Computed values

According to r2SCAN, BiSc3Ti5O16 (bismuth scandium titanium oxide) (space group C2/m, No. 12) has a total magnetic moment per atom of 0.00 μ_B/atom. According to HSE06, Ga8B7N7Cl24 (space group P1, No. 1) has a calculated minimum direct band gap of 3.98 eV and a calculated band gap with SOC of 3.54 eV. When Li3TaO4 (P2/c) is measured, the volume is 9.40 Å³/atom (diffraction). At the HSE06 level, Li3TaO4 (space group P2/c) shows a volume of 9.3 Å³/atom. At the r2SCAN level, the Y-Hf-Re compound YHf2Re6 (space group P63/mmc, No. 194) shows a mass density of 16.41 g/cc, an energy above the convex hull of competing phases of 11 meV atom⁻¹, a cohesion energy of 7.26 eV/atom and a density of states at the Fermi level of 0.82 per eV per atom. According to HSE06, TiKOF3 (space group R3, No. 146) has a calculated bandgap of 7.06 eV. According to the study of a defect (r²SCAN, along one configuration coordinate), a carbon dopant on a nitrogen site in BeGeN2 (space group Pna21, No. 33) has a room-temperature linewidth of the acceptor emission band of 0.64 eV and a defect electron-phonon coupling strength (Huang-Rhys S) of 9.5. According to r²SCAN+rVV10, the (100) surface of SrCaI4 (space group P212121) has a surface energy σ of 0.30 J m⁻². According to r2SCAN, ScB3C3 (space group P-62m, No. 189) has a modulus of elasticity in shear of 106 GPa and a Young's modulus (Y) of 263 GPa. According to r²SCAN+rVV10, the (114) surface of Sm5Ag2Sb (space group I4/mcm) has a work function Φ of 3.23 eV. According to RPBE, a (001)-oriented surface of Ca2ZrO4 (calcium zirconium oxide) (space group Pbca, No. 61) has a DFT-RPBE adsorption energy E_ads of H of 0.99 eV. When CaO (cubic, Fm-3m) is measured, the formation enthalpy is -3.291 eV/atom (298 K). According to r2SCAN, CaO (space group I4/m) has a formation energy per atom of -3.11 eV/atom. At the r2SCAN level, the Ta-Ni-Pd-Al compound TaNi13Pd2Al4 (space group P4/mmm, No. 123) shows a mass density of 9.01 g/cc, an energy above the convex hull of competing phases of 31 meV atom⁻¹, a cohesion energy of 4.98 eV/atom and a density of states at the Fermi level of 0.55 per eV per atom. According to r²SCAN+rVV10, a (110)-oriented surface of NaSi2N3 (space group Imm2, No. 44) (remark: perhaps lowered by a distortion) has a surface energy σ of 1.89 J m⁻². At the r2SCAN level, TlNbO3 (space group Amm2) shows a mass density of 8.19 g/cc, an energy above the convex hull of competing phases of 61 meV atom⁻¹ and a cohesion energy of 5.65 eV/atom. According to r²SCAN+rVV10, the Cs-Li-Ba-Pt compound CsLi3Ba3Pt3 (space group P4/nmm, No. 129) has a formation energy per atom of -0.50 eV/atom. In the lab, InN (wurtzite, P63mc) shows a density of 6.88 g/cm³ (300 K) and a cohesive energy of 175 kcal/mol, or 3.79 eV per atom. At the r2SCAN level, 4H-indium mononitride (space group P63mc, No. 186) shows a mass density of 6.86 g/cc, an energy above the convex hull of competing phases of 7 meV atom⁻¹ and a cohesion energy of 3.69 eV/atom. At the r2SCAN level, a (211)-oriented surface of cubic cesium hexaiodotitanate shows a surface energy σ of 0.13 J m⁻². At the r2SCAN level, VBe2C2 (vanadium beryllium carbide) (space group P-3m1, No. 164) shows an energy above the convex hull of competing phases of 88 meV atom⁻¹ and a density of states at the Fermi level of 0.24 per eV per atom. According to r²SCANh, La7Cu8GaO16 (lanthanum copper gallium oxide) (space group P-1, No. 2) has a formation energy per atom of -2.36 eV/atom. At the HSE06 level, Y2SnC4N8 (space group P21/m, No. 11) shows a calculated bandgap of 2.11 eV. At the r2SCAN level, Na2Zr7N10 (sodium zirconium nitride) (space group C2/m, No. 12) shows a volume of 14.0 Å³/atom. At the r²SCAN+DMFT on the frontier bands at 600 K level, AlTiO3 (aluminum titanium oxide) (space group R-3, No. 148) (bands: r2scan, kelvin: 600) shows an instantaneous local moment √⟨m_z²⟩ from DMFT for the frontier bands of 1 μ_B. At the r2SCAN level, a (11-2)-oriented surface of Ti3NbGaGe7 (titanium niobium gallium germanide) (space group C2, No. 5) shows a surface energy σ of 1.42 J m⁻². At the r2SCAN level, FeNi2Zn (space group I4/mmm) shows a total magnetic moment per atom of 1.03 μ_B/atom. According to r2SCAN, ordered Ga0.5Al1.5O3 (space group Pna21, No. 33) has a volume of 9.2 Å³/atom. In experiments on Cr2Ta (P63/mmc), the density is 11.2 g/cm³ (C14). According to r2SCAN, hexagonal Laves phase Cr2Ta has a mass density of 11.53 g/cc, an energy above the convex hull of competing phases of 72 meV atom⁻¹, a cohesion energy of 4.91 eV/atom and a density of states at the Fermi level of 0.76 per eV per atom. According to PBEsol, a (11-20)-oriented surface of Hf3GeB4 (space group P-6m2, No. 187) has a work function Φ of 3.75 eV. According to r2SCAN, a (151)-oriented surface of Pd-Pt-Hg compound PdPtHg2 (space group Cmcm, No. 63) has a surface energy σ of 0.79 J m⁻². According to r2SCAN, a (110)-oriented surface of Ac3GeS2 (space group I4/mmm, No. 139) has a work function Φ of 2.59 eV. At the r²SCAN+rVV10 level, Ag2PbBeS4 (silver lead beryllium sulfide) (space group I-4, No. 82) shows a mass density of 5.39 g/cc, an energy above the convex hull of competing phases of 120 meV atom⁻¹ and a cohesion energy of 3.61 eV/atom. According to r²SCAN+rVV10, against HSE06's band edges, a hydrogen interstitial in RhAsSe (space group P213, No. 198) has a donor level below the CBM of 0.24 eV, a defect acceptor level above the valence band edge of 1.29 eV, a trap depth of the deepest defect level, relative to the nearest band edge of 0.24 eV and an E_f(H_i⁺, EF = E_VBM) of 0.81 eV. At the r²SCAN+rVV10 level, CuReCl4 (copper rhenium chloride) (space group P63/mmc, No. 194) shows a mass density of 5.19 g/cc, an energy above the convex hull of competing phases of 64 meV atom⁻¹ and a cohesion energy of 3.66 eV/atom.